formula, space group, system, method, remark, result, measured
AgC2N3, Cmcm, -, GGA-PBEsol, -, volume 15 Å³/atom, AgC2N3 (Pnma): volume 14.53 Å³/atom (diffraction)
VCo2Pb, I4/mmm, on the lattice of VCo2Ge, HSE12s, -, calculated band gap 0.0 eV, -
SnCu2MgTe4, I-42m, -, rSCAN, doubtful: it includes the strain energy of another functional's geometry, formation energy -0.4 eV/atom, -
Cu2MgSiSSe3, Cm, -, r²SCAN, -, volume 21 Å³/atom, -
Co2YB2, I4/mmm, -, LDA, -, volume 11 Å³/atom, volume 11.84 Å³/atom (diffraction)
AlInPAs, Cm, -, r²SCAN, -, lattice constant a 17.86 Å; lattice constant b 4.079 Å; lattice constant c 8.191 Å; density 4.251 g/cm³; mean distance to the nearest neighbour 2.460 Å; β of the conventional cell 103.3 °, -
Zr2N2O, Cmc2_1, keeping the Ti2N2O lattice, GGA-PBEsol, -, mean distance to the nearest neighbour 1.991 Å; mean distance from the Zr site to its 4 nearest neighbours 2.074 Å, -
Y3Au2Ag3, P-62m, -, HSE, doubtful: it includes the strain energy of another functional's geometry, formation energy -0.6 eV/atom, -
HfZr2S2Se4, P3m1, -1.5% (0001) biaxial strain, rev-vdW-DF2, -, "energy relative to the unstrained cell 4.982 meV/atom; mean in-plane stress, positive in tension -2.041 GPa", -
Zn2MnSrBaAs2O2, I4mm, -, BEEF-vdW, -, magnetic moment 0.5 μB/atom, -
MgAg2GeS4, I-42m, -, PET-MAD-S 1.6 (machine-learned potential), without LO-TO splitting, highest zone-center phonon 405 cm-1, -
β-As2Te3, R-3m, -, HSE12, -, calculated band gap 0.5 eV, "As2Te3 (monoclinic, C2/m): band gap 1.0 eV (0 K)"
IrGe4, P3_121, -4.5% (0001) biaxial strain, GGA-PBEsol, -, "density of states within about 0.4 eV of the Fermi level 0.257 states/eV per atom; energy relative to the unstrained cell 55.61 meV/atom; mean in-plane stress, positive in tension -11.98 GPa", -
RuN4, P-1, -, r2SCAN+D3(BJ), -, formation energy 0.5 eV/atom, -
pyrochlore Sc2Si2O7, Fd-3m, +6.75% [001]/[110] shear strain, r²SCAN, -, mean distance to the nearest neighbour 1.825 Å; shortest distance from O to its first shell of neighbours 1.723 Å; longest distance from O to its first shell of neighbours 2.034 Å, -
Be3Hg2S4Se, I-4m2, -, MGGAC, -, electron effective mass 0.27 m_e, -